DFT results

Gd<sub>5</sub>Sb<sub>3</sub> [P6<sub>3</sub>/mcm] was studied in r²SCAN+rVV10, where its formation energy from the elements equals -1.1 eV per atom. When it is measured, the formation enthalpy is -1.14 eV/atom (powder, 300 K, calorimetry).
BaCe(CO3)2F [R-3m] was studied in r²SCAN+rVV10, where its formation energy from the elements equals -2.7 eV per atom.
Within r2SCAN meta-GGA, Zn<sub>13</sub>Ni<sub>2</sub> [P-1] is found to have a formation energy from the elements of -0.1 eV per atom.
Within r²SCAN+rVV10, Al4GeSb2Te [I-42m] is found to have a formation energy from the elements of -0.2 eV per atom.
PdTe2 [P-3m1] was studied in rev-vdW-DF2, where its formation energy from the elements equals -0.3 eV per atom. When it is measured, the formation enthalpy is -75.75 kJ/mol (298.15 K, solution calorimetry).
W<sub>2</sub>SmTlO<sub>8</sub> [C2/c] was studied in r2SCAN meta-GGA, where its formation energy from the elements equals -2.6 eV per atom.
Within r²SCAN+U+rVV10, TaTi<sub>4</sub>O<sub>8</sub> [C2/m] is found to have a formation energy from the elements of -3.0 eV per atom.
Within r²SCAN+rVV10, ZnBeSi2N4 [I-4] is found to have a formation energy from the elements of -1.2 eV per atom.